Calculated properties

formula; symmetry; case; measured; theory; remark; result
Pb4Sn4S7Se; Pm; Ga substituting for Sn (site 1 of 4), 1 in 8; -; PBEsol; -; "lattice parameter a 8.230 Å; unit-cell parameter b 4.108 Å; cell parameter along the c axis 11.68 Å; mean dopant–neighbour distance over the 6 closest atoms 2.871 Å; atomic volume change ΔΩ/Ω_0 -1.254 %"
manganese ruthenium arsenide (MnRu2As); Fm-3m; -; -; PBEsol; -; B_0 244 GPa
ordered Mg0.5Zn0.5Hf0.5Zr0.5; P4mm; -; -; r2SCAN+SOC; -; density of states within about 0.4 eV of the Fermi energy 0.681 states/eV per atom
zirconium tantalum silicide (ZrTaSi); I4/mmm; (001) facet, 14.6 Å slab; -; GAM; -; electron work function 3.01 eV
Ir-Co-Al compound Ir2CoAl; P3m1; (11-20) facet, 4.1 Å slab; -; r²SCAN; doubtful; surface energy γ 2.47 J m-2
ruthenium monosulfide; -; Vac(Ru)^{×} center in a sheet, 36-atom supercell; -; HISS; doubtful; electron work function 4.88 eV
(110)-oriented As1 Ba1 F1 surface; Cmcm; 8.5 Å slab; -; HSE06; doubtful; density of states within about 0.2 eV of the Fermi energy 0.226 states/eV per atom
(11-20)-oriented ordered LaIn0.25Ga0.75 surface; R-3m; 10.6 Å slab; -; HSE12s; -; calculated energy gap 0.00 eV
YSc2Pd4Zn; R-3m; Ga substituting for Zn, 1 in 4; -; PBEsol; -; substitution energy -0.35 eV
Mg-Ir-Pt-In compound Mg4IrPtIn2; P-6m2; -; -; r²SCAN; -; density of states within about 0.2 eV of the Fermi energy 0.486 states/eV per atom
zinc indium selenide; Cm; -; ZnIn2Se4 (I-4): volume = 26.60 Å³/atom (diffraction); rev-vdW-DF2; -; volume per atom 26.7 Å³ per atom
ordered Zr0.75Ti0.25O2; I-42m; Vac(Zr)^{×} center (8-fold site), 24-atom supercell; -; PBEsol+SOC; -; "total spin moment per cell 3.999 μB; highest spin magnetic moment among all atomic sites 0.543 μB; magnitude of the largest atomic orbital magnetic moment 0.004 μB"
YCuSTe; R-3m; Ag substituting for Cu, 12.5% Ag; -; r²SCAN; -; "calculated largest energy gap near the Fermi level 1.407 eV; calculated occupied-unoccupied gap 1.407 eV"
Sc-W compound ScW; P4/nmm; (110) facet, 9.1 Å slab; -; r²SCAN; -; surface energy γ 1.84 J m-2
La2OSe2; Ibam; Sb substituting for Se, 1 in 12; -; PBEsol+D3(BJ); -; "total spin moment per cell 1 μB; highest spin magnetic moment among all atomic sites 0.473 μB"
Ac2O2BrCl; P4mm; -; -; PBEsol; -; "maximum phonon frequency at Γ (simulation cell) 487.3 cm^-1; formation energy referenced to the P4/nmm phases of AcOBr and AcOCl 5.490 meV atom⁻¹"
reidite (ZrSiO4); I41/a; Fe substituting for Zr, 1 in 8; undoped ZrSiO4 (phase not stated): band gap = 6.5 eV (approximate); TM; doubtful: the moment doesn't fit the electron count, so bands are partly filled on this k-mesh; "calculated largest energy gap near the Fermi level 1.769 eV; calculated occupied-unoccupied gap 0.000 eV"
LaRhGa; -; (10-10) film, about 12 Å thick (on the ordered crystal's own axes), with Y for the outermost La; -; PBEsol; -; density of states within about 0.2 eV of the Fermi energy 0.749 states/eV per atom
Hf1 S9 Se1 Sn4; -; Se(S)^{×} center (site 3 of 9) in a sheet, 30-atom host supercell, chemical potentials taken from the elemental phases; -; r2SCAN+SOC; doubtful: it includes the strain energy of another functional's geometry; defect formation enthalpy ΔH_f 0.25 eV
cobalt aluminum silicide (CoAlSi); P21/m; Vac(Si)^{×} center, 36-atom supercell; -; PBEsol; doubtful: the average over energy may be far from the value at the Fermi level itself, and can even change the other way; density of states within about 0.4 eV of the Fermi energy 0.446 states/eV per atom
molybdenum manganese gallium carbide (MoMnGaC); P-3m1; Cd(Ga) center, 1 out of 8; -; PET-OMat-S (machine-learned potential); -; substitution energy 0.98 eV
chalcopyrite silver aluminum sulfide; -; Vac(Al)^{×} center, 40-atom host supercell, chemical potentials taken from the elemental phases; -; r2SCAN+D4; -; defect formation enthalpy ΔH_f 6.44 eV
(10-10)-oriented Al2 As3 Ga3 N3 Sb1 surface; P31m; 15.4 Å slab; -; PBEsol; -; ionization potential 4.74 eV
Mo3GaSe3; P63/m; -; -; PBEsol+DMFT; -; "largest screened d-shell local moment in the paramagnetic phase 0.000 μB; maximum equal-time d-shell moment 1.713 μB"